Computed values

DFT (LDA) predicts that Sb2Te3 [C2/c] has a volume of 31.5 Å³ per atom. Experiment gives Sb2Te3 (R-3m) a volume of 31.24 Å³/atom (diffraction). DFT-PBE gives AlSb (aluminum antimonide) [Cmcm] a bulk modulus of 43 GPa. Experiment gives AlSb (F-43m) a bulk modulus of 59 GPa (polycrystal, 298 K). DFT-PBEsol predicts that intermetallic NiCu2 [I4/mmm] has a resistivity times mean free path, ρλ (along c) of 8.483 10⁻¹⁶ Ω m². r2SCAN+rVV10 gives ZnSnN2 (zinc tin nitride) [R3m] (+2% biaxial strain in the (0001) plane, other dimensions held) a calculated band gap of 0.00 eV. PBE+D3(BJ) predicts that In2Te3 (indium telluride) [P3m1] has a density of 5.573 g/cm³, a mean distance to the nearest neighbour of 2.811 Å, a lattice constant a of 4.442 Å, a lattice constant c of 10.68 Å and a shortest distance from In to another atom of 2.675 Å. In the lab, In2Te3 (fcc, F-43m) shows a density of 5.78 g/cm³. DFT-PBE gives Sr2AlTaO6 [P4/mmm] a mean electron mass of 0.42 electron masses. DFT (r2SCAN) predicts that ScMn2NbO6 (scandium manganese niobium oxide) [R3] has a net moment of 0.00 μB per atom. PW91 predicts that wurtzite GaN [P63mc] (+2% uniaxial strain along [1-100]) has a calculated band gap of 1.83 eV. Measurements on unstrained GaN (P63mc) find a band gap of 3.39 eV (bulk). DFT-PBEsol predicts that intermetallic TiWRuAl2 [I4mm] (-1% uniaxial strain along [100]) has a density of states within about 0.2 eV of the Fermi level of 0.726 states/eV per atom and a uniaxial stress, positive in tension of -0.938 GPa. DFT-PBEsol gives HfCrSb2 [P-3m1] (+2% biaxial strain in the (0001) plane, other dimensions held) a density of states within about 0.4 eV of the Fermi level of 0.591 states/eV per atom, a largest spin moment on one atom of 2.840 μB, an energy relative to the unstrained cell of 10.36 meV/atom and a mean in-plane stress, positive in tension of 3.695 GPa. MACE-MPA-0 (machine-learned potential) gives Li2VF6 (lithium vanadium fluoride) [P42/mnm] a volume of 11.3 Å³ per atom. DFT (r2SCAN) predicts that ZnCu2 [I4/mmm] has a density of states within about 0.2 eV of the Fermi level of 0.280 states/eV per atom and a mean Fermi velocity of 11.48 10⁵ m/s. DFT-PBE predicts that SrYZnTaO6 [F-43m] (on the lattice of SrLaZnTaO6) has a mean distance to the nearest neighbour of 2.163 Å and a mean distance from the Y site to its 12 nearest neighbours of 2.855 Å. DFT (LDA) gives L10 ZnPt a density of states within about 0.2 eV of the Fermi level of 0.206 states/eV per atom and a mean Fermi velocity of 11.89 10⁵ m/s. SevenNet-l3i5 (machine-learned potential) predicts that AlB2-type NbB2 [P6/mmm] (+2% uniaxial strain along [0001], other dimensions held) has a lowest optical phonon at the zone centre (negative if imaginary) of 304.0 cm⁻¹. TPSS gives LaYGa2O6 [P4/mmm] a calculated band gap of 3.05 eV. PET-MAD-S 1.6 (machine-learned potential) gives In2GaAlN4 (indium gallium aluminum nitride) [P3m1] an energy of formation of -0.54 eV per atom. PBE+U predicts that Mn7Fe4CuO16 [C222] has a lattice constant a of 8.435 Å, a lattice constant b of 8.929 Å and a lattice constant c of 8.498 Å. rSCAN gives ZnSe (zinc selenide) [Fm-3m] (remark: doubtful: it includes the strain energy of another functional's geometry) an energy of formation of -0.50 eV per atom. Experimentally, ZnSe (F-43m) has a formation enthalpy of -163 kJ/mol (298 K). DFT-PBEsol gives SnSiGe2 [R3m] (+2% biaxial strain in the (10-10) plane) a volume of 25.5 Å³ per atom. DFT-PBE gives hexagonal-diamond Ge (+0.75% biaxial strain in the (0001) plane) (remark: without LO-TO splitting) a top optical phonon of 274 cm⁻¹. Experimentally, unstrained Ge (4-layer polytype, P63/mmc) has a highest zone-centre phonon of 299 cm⁻¹ (powder, Raman). rSCAN predicts that ThCr2Si2-type BaPd2As2 [I4/mmm] has a density of states within about 0.2 eV of the Fermi level of 0.437 states/eV per atom. SCAN predicts that fcc Pd has a density of states within about 0.2 eV of the Fermi level of 2.012 states/eV per atom and a mean Fermi velocity of 3.014 10⁵ m/s. DFT (r2SCAN) predicts that intermetallic Ir3Pb [Pm-3m] has an energy of formation of 0.45 eV per atom.